Computed values

When neutral Hf_{Zr} in monoclinic ordered Hf0.75Zr0.25N (space group Cm, #8) (40-atom simulation cell, with respect to the elemental phases) is calculated with PET-OMat-S (machine-learned potential), the defect formation energy is 0.00 eV.
We ran DFT (PBE) on the (0 0 1) face of rutile hafnium dioxide (space group P4_2/mnm, #136) (d_slab = 4.9 Å) and found that its IP is 4.76 eV.
We ran rigid-ion Morse (force field) on 2H-ScCuO2 (space group P63/mmc) and found that its V/N is 12.7 A^3/atom. In the lab, it shows a volume of 12.78 Å³/atom (11 K, diffraction).
When Zn_{Ga} in trigonal ScInGaN3 (space group P3m1, #156) (site fraction 1/4) is calculated with SevenNet-0 (machine-learned potential), the substitutional energy is 0.42 eV.
When a two-dimensional structure of monoclinic Ge2Sb4SeTe7 (space group Cm, #8) (N = 2 layers) is calculated with r2SCAN meta-GGA (remark: doubtful), the IP is 4.22 eV.
When the (0 0 1) face of monoclinic Ga2Ge2O7 (space group C2/c, #15) (d_slab = 9.3 Å) is calculated with DFT (PBE), the EA is 4.59 eV.
We ran HSE06@PBE on the (11-20) face of trigonal ordered In0.25Al0.75P (space group P3m1, #156) (d_slab = 9.9 Å) and found that its theoretical lowest direct bandgap is 2.442 eV.
We ran DFT (PBE) on the (0 0 1) face of rutile-type zirconium oxide (d_slab = 8.1 Å) and found that its EA is 2.10 eV. As measured, ZrO2 (phase not stated) has an electron affinity of 2.5 eV.
When the (0 1 0) face of monoclinic barium diselenide (BaSe2) (space group C2/c, #15) (d_slab = 4.8 Å) is calculated with HSE06@PBE, the IP is 5.81 eV.
We ran DFT (PBEsol) on the (1 0 0) face of orthorhombic In2GaAs3 (space group Imm2, #44) (d_slab = 6.4 Å) and found that its IP is 4.92 eV.
We ran GFN1-xTB (tight binding) on a neutral Si vacancy (site 7 of 7) in Si7C3 (space group Cm) (30-atom cell) (remark: doubtful: it relaxed to a cell whose proportions differ from the given one's by over 8%) and found that its N(E) within ~0.4 eV of E_F is 0.143 states/eV per atom.
When the (1 0 0) face of orthorhombic sodium tantalum oxide (NaTaO3) (space group Cmcm, #63) (d_slab = 10.8 Å) is calculated with DFT (PBEsol), the theoretical lowest direct bandgap is 3.510 eV. As measured, bulk NaTaO3 (perovskite, Pnma) has a band gap of 4.0 eV (approximate).
We ran DFT (PBEsol) on the (11-20) face of rhombohedral ordered Cd0.5Zn0.5S (space group R3m, #160) (d_slab = 3.9 Å) and found that its IP is 6.18 eV.
We ran DFT (PBEsol) on neutral Ta_{Nb} in orthorhombic TaNbO5 (space group Pmc2_1, #26) (28 atoms/cell) and found that its average outward breathing displacement of the defect's nearest neighbours is 0.002 Å and its maximum host-atom displacement Δr_max is 0.019 Å.
When the (1 1 0) face of ThSi2-type barium digermanide (space group I4_1/amd, #141) (d_slab = 6.7 Å) is calculated with BLYP (remark: doubtful: it includes the strain energy of another functional's geometry), the surface energy γ is 0.31 J/m^2.
When neutral Vac_{Na} in rhombohedral ordered NaCl0.5Br0.5 (space group R-3m, #166) (28 atoms/cell) is calculated with DFT (PBE), the theoretical widest DOS gap near the Fermi level E_F is 4.703 eV and the theoretical gap between the highest occupied and lowest unoccupied levels is 0.000 eV.
When monoclinic ordered Sn0.375Si0.625 (space group Pm, #6) is calculated with MACE-MPA-0 (machine-learned potential), the incompressibility is 69 GPa.
We ran DFT-LDA on P_{S} (site 3 of 4) in trigonal HfSnS4 (space group P3m1, #156) (site fraction 1/16) (remark: doubtful) and found that its total spin magnetic moment of the cell is 0.075 Bohr magnetons and its maximum local spin moment is 0.012 Bohr magnetons.
We ran DFT (PBEsol) on rock-salt indium monoselenide and found that its N(E) within ~0.4 eV of E_F is 0.446 states/eV per atom.
We ran DFT (PBEsol) on monoclinic TiNbSi4 (space group P2_1/m, #11) and found that its a-axis lattice constant is 7.034 Å, its length of lattice vector b is 3.575 Å, its cell length c is 7.072 Å, its density ρ is 4.884 g/cm³, its average distance from each atom to its closest neighbor is 2.500 Å and its β (conventional cell) is 104.6 degrees.
We ran r2SCAN meta-GGA on In substituting for Si (site 2 of 2) in Si5GeN8 (space group I-4) (10% In) and found that its a-axis lattice constant is 6.556 Å, its cell length c is 6.690 Å, its average distance from the dopant site to its 4 nearest neighbors is 2.090 Å and its atomic volume change ΔΩ/Ω_0 is 4.552 %.
When orthorhombic BaAg2SnS4 (space group I222, #23) is calculated with WC, the theoretical band gap E_g is 0.33 eV. Measurements on it find an optical gap of 1.77 eV (at room temperature, by diffuse reflectance, on a polycrystalline sample).
We ran PBE+D3(BJ) on the (110) surface of zinc-blende GaBi (space group F-43m) (11.4 Å film) (remark: doubtful: it includes the strain energy of another functional's geometry) and found that its surface energy γ is 0.52 J/m^2.
When a (001)-oriented film of tungsten (W) (ca. 14 Å thick, outermost tungsten exchanged for tantalum) is calculated with DFT (PBEsol), the theoretical band gap E_g is 0.00 eV.